copper oxide Cu2O (Pn-3m) | AM05 | V/N 12.7 Å³ per atom [expt.: volume 12.96 Å³/atom (diffraction)]
SnSSe, sheet, +1.5% uniaxial strain in its plane, at right angles to a shortest lattice vector | PBE (remark: doubtful) | electron affinity 5.49 eV
indium gallium aluminum arsenide InGa3Al2As6 (C2), +1.8% shear, axes [001] and [010] | PBE | orientationally averaged effective hole mass (harmonic average) 0.092 mₑ | ΔE vs. the undeformed cell 1.170 meV/atom | shear stress component 0.846 GPa
tetragonal CaTiO3, -2% axial strain in the [110] direction | GLLB-SC (remark: doubtful) | electron band mass 0.99 mₑ